In experiments on Cu2CdGeS4 (Pmn21), the band gap is 2.05 eV (orthorhombic wurtzite-like, quoted from earlier experiment). HSE06 gives wurtzite-stannite copper cadmium germanium sulfide a calculated direct gap E$_g$^dir of 1.68 eV.
HSE06 gives Cr4 Cu1 S8 V1 (F$\bar{4}$3m) a calculated direct gap E$_g$^dir of 1.76 eV.
r2SCAN+U+rVV10 gives V2WO7 (Cm) a calculated direct gap E$_g$^dir of 1.08 eV.
HSE06 gives O3 Re1 Sr1 (Pnma) a calculated direct gap E$_g$^dir of 2.74 eV.
HSE06 gives F5 Fe1 Sr1 (C2/c) a calculated direct gap E$_g$^dir of 4.96 eV.
HSE06 gives Al1 H1 Mn1 O4 (Pm) a calculated direct gap E$_g$^dir of 3.24 eV.
HSE06 gives Mg5Te4S (I-4m2) a calculated direct gap E$_g$^dir of 3.06 eV.
r²SCAN predicts that Be2 O5 Zn3 (Pmmm) has a calculated direct gap E$_g$^dir of 2.06 eV.
r²SCAN gives Ba1 Be5 P4 (P$\bar{1}$) a calculated direct gap E$_g$^dir of 1.24 eV.
r2SCAN+rVV10 predicts that ScHf(CN2)2N (C2) has a calculated direct gap E$_g$^dir of 3.38 eV.
HSE06 gives Zn3TeSe2 (I-4m2) a calculated direct gap E$_g$^dir of 2.11 eV.
r²SCAN predicts that CuGa3O5 (C2/m) has a calculated direct gap E$_g$^dir of 1.19 eV.
r2SCAN+U predicts that Cr2 Ge1 Ni1 O6 (R3) has a calculated direct gap E$_g$^dir of 2.92 eV.
r²SCAN gives In1 Rh1 Ru1 Sb4 (P2$_1$/c) a calculated direct gap E$_g$^dir of 0.19 eV.
HSE06 gives Ba1 La4 O13 Si3 (P6$_3$) a calculated direct gap E$_g$^dir of 6.47 eV.
r2SCAN+rVV10 gives Bi1 In1 Nb1 Te5 (P1) a calculated direct gap E$_g$^dir of 0.16 eV.
HSE06 predicts that Be23 N22 Si5 (Pmm2) has a calculated direct gap E$_g$^dir of 4.13 eV.
HSE06 predicts that Mn2 Na4 O10 Rh1 Sc3 (P3m1) has a calculated direct gap E$_g$^dir of 2.60 eV, a ρ$_{calc}$ of 4.25 g cm⁻³ and an E$_{hull}$ (compound itself excluded from the hull) of 46 meV per atom.
HSE06 predicts that Ba1 I6 Mg1 Na2 (P2$_1$) has a calculated direct gap E$_g$^dir of 4.06 eV and a calculated band gap with SOC of 3.77 eV.
r2SCAN+U+rVV10 gives Cl6 Co1 Th1 (Pnna) a calculated direct gap E$_g$^dir of 3.46 eV.
HSE06 predicts that B1 H1 Mg2 O4 (P2$_1$) has a calculated direct gap E$_g$^dir of 6.12 eV.
HSE06 gives Be3B2C (Pnma) a calculated direct gap E$_g$^dir of 1.08 eV.
r²SCAN gives Al1 Bi1 O3 (P2$_1$2$_1$2$_1$) (nonmagnetic calculation) a calculated direct gap E$_g$^dir of 4.14 eV.
r2SCAN+rVV10 gives As1 B1 F6 (P1) a calculated direct gap E$_g$^dir of 6.25 eV.